DFT results

Pb3CdSeTe3 in Pmmm, no. 47 / PET-OMat-S (machine-learned potential) / formation energy -0.41 eV per atom
TiPtNi2Si4 in Pm, no. 6 / PBE (remark: doubtful: it includes the strain energy of another functional's geometry) / formation energy -0.46 eV per atom
ordered Zn0.5Hg0.5S in R-3m, no. 166 / PBEsol (remark: doubtful: it includes the strain energy of another functional's geometry) / formation energy -0.27 eV per atom
Mg2Cd4Se3Te3 in P3m1, no. 156 / PET-OMAD-S (machine-learned potential) / formation energy -0.63 eV per atom
CdPbSn in Fmmm / r²SCAN / formation energy 0.11 eV per atom
Ru2RhNi in Pmmm, no. 47 / PBEsol / formation energy 0.12 eV per atom
BaIn4Si3 in P4/mmm, no. 123 / LDA / formation energy -0.06 eV per atom
ordered Mg0.25Zn0.75O in I-42m, no. 121 / TPSS / formation energy -1.75 eV per atom
Ca6CP2Te in P4/mmm / PBEsol / formation energy -0.36 eV per atom
Rb6TlAlO6 in Cm, no. 8 / PBE / formation energy -1.49 eV per atom
RbCdBr3 in P6_3mc, no. 186 / SevenNet-0 (machine-learned potential) / formation energy -1.35 eV per atom; vs expt.: RbCdBr3 (Pnma): formation enthalpy -727 kJ/mol (by solution calorimetry)
ordered Sn0.25Ge0.75O2 in Immm, no. 71 / SevenNet-l3i5 (machine-learned potential) / formation energy -1.58 eV per atom